Calculated properties

We ran PBE on Co [Fd3̄m] and found that its total magnetic moment per atom is 1.76 μB/atom. Experiment gives Co (hcp, P63/mmc) a saturation moment per atom of 1.715 μB (0 K). We ran PBEsol0 on NaLiFe₂F₆ [Amm2] (AFM, alternating (100) planes) and found that its total magnetic moment per atom is 0.00 μB/atom. We ran LDA on an isolated sheet of CoCrCl₆ (ε = +4% along the shortest lattice translation, zero transverse strain) and found that its total magnetic moment per atom is 0.38 μB/atom. We ran PBE on Al₂MnNi [P4/mmm] (-4.5% biaxial strain parallel to (100)) and found that its total magnetic moment per atom is 0.53 μB/atom. In experiments on unstrained Ni0.5Mn0.5Al (alloy, Pm-3m), the saturation moment per atom is 0.385 μB (4 K, vibrating sample magnetometry). We ran r2SCAN on MnFe₄Co₃ [Pm] (-1.5% [001] uniaxial strain) and found that its total magnetic moment per atom is 2.37 μB/atom. When YFe₂Co [R3̄m] is calculated with PBE, the total magnetic moment per atom is 1.38 μB/atom. We ran PBE on Hf₅NiSb₃ [P6₃/mcm] and found that its total magnetic moment per atom is 0.00 μB/atom. When BiFe2SbO6 [Cm] is calculated with vdW-DF, the total magnetic moment per atom is 0.99 μB/atom. We ran PBEsol on Mn₂FeCo [Immm] (+0.8% biaxial strain parallel to (001)) (remark: doubtful) and found that its total magnetic moment per atom is 1.64 μB/atom. When ZnCrF₅ [C2/c] is calculated with PBE+U, the total magnetic moment per atom is 0.00 μB/atom. When MnCoF₄ [Cmm2] (-0.8% [010] uniaxial strain) is calculated with PBE, the total magnetic moment per atom is 0.00 μB/atom. When Mg6FeNiO8 [Fm-3m] is calculated with PBE (remark: not the ground state; doubtful), the total magnetic moment per atom is 0.28 μB/atom. When Mn₃Ge [Pm3̄m] is calculated with PBEsol, the total magnetic moment per atom is 1.25 μB/atom. As measured, Mn3Ge (D0_22, I4/mmm) has a saturation moment per atom of 0.23 μB (298 K, composition Mn3.4Ge). We ran PBE on Fe10Bi4As [R-3m] and found that its total magnetic moment per atom is 1.69 μB/atom. We ran TPSS on CrFeAl₂Ge₂ [P4̄m2] (+3% biaxial strain parallel to (100)) and found that its total magnetic moment per atom is 0.51 μB/atom. When Sr₂MnS₄ [I4/mmm] is calculated with WC, the total magnetic moment per atom is 0.46 μB/atom.